Calculated properties

| Formula | Space group | Case | measured | Theory | Remark | Result |
|---|---|---|---|---|---|---|
| Gd2CN2O2 | P-3m1 | +1.6% biaxial strain in the (0001) plane, other dimensions held | - | vdW-DF2 | - | largest local magnetic moment (spin contribution) 6.755 Bohr magnetons |
| tetragonal Li$_{2}$MnCl$_{4}$ (lithium manganese chloride) | I-4, no. 82 | - | - | TASK | - | largest local magnetic moment (spin contribution) 4.519 Bohr magnetons |
| tetragonal NbV$_{2}$O$_{6}$ (niobium vanadium oxide) | P4$_{2}$/mnm, no. 136 | in the NbMo$_{2}$O$_{6}$ lattice | - | HSE | - | largest local magnetic moment (spin contribution) 1.452 Bohr magnetons |
| V2MoTe6 | P-6m2 | - | - | rev-vdW-DF2 | - | largest local magnetic moment (spin contribution) 0.878 Bohr magnetons |
| Cr2VNb2N5 | P1 | P1 order | - | r²SCAN | doubtful | largest local magnetic moment (spin contribution) 2.476 Bohr magnetons |
| rhombohedral RuGaCl$_{6}$ (ruthenium gallium chloride) | R-3, no. 148 | under biaxial strain of +1.5% in the (0001) plane | - | HSE | - | largest local magnetic moment (spin contribution) 0.808 Bohr magnetons; total energy per atom referenced to zero strain 1.801 meV/atom; average in-plane stress (σ$_{xx}$ + σ$_{yy}$)/2 (tensile > 0) 0.879 GPa |
| Mg2RuFeO6 | R3 | R3 order with 54% unlike pairs | - | HSE | doubtful | largest local magnetic moment (spin contribution) 4.178 Bohr magnetons |
| BiGa2FeO6 | R3 | - | - | r2SCANh | not the ground state | largest local magnetic moment (spin contribution) 4.135 Bohr magnetons |
| RbCuMnTe2 | I-4m2 | +2.4% uniaxial strain along [001] | - | GGA-PBEsol | - | largest local magnetic moment (spin contribution) 4.072 Bohr magnetons; total energy per atom referenced to zero strain 1.331 meV/atom; uniaxial stress σ (positive in tension) 0.681 GPa |
| tetragonal Zn$_{3}$FeS$_{4}$ (zinc iron sulfide) | I-42m, no. 121 | - | - | HSE | - | largest local magnetic moment (spin contribution) 3.454 Bohr magnetons |
| AmO2 | Fm-3m | +2.25% biaxial strain in the (001) plane | - | r²SCAN | - | largest local magnetic moment (spin contribution) 5.378 Bohr magnetons; total energy per atom referenced to zero strain 14.95 meV/atom; average in-plane stress (σ$_{xx}$ + σ$_{yy}$)/2 (tensile > 0) 8.320 GPa |
| defect chalcopyrite MnGa$_{2}$Se$_{4}$ | - | -0.5% uniaxial strain parallel to [001] | unstrained MnGa2Se4 (I-4): ordered moment = 4.8 μB (for Mn, neutron powder diffraction at 4.2 and 3 K) | GGA-PBEsol | - | largest local magnetic moment (spin contribution) 4.061 Bohr magnetons; median photon energy hν for optical transitions 4.399 eV; total energy per atom referenced to zero strain 0.087 meV/atom; uniaxial stress σ (positive in tension) -0.164 GPa |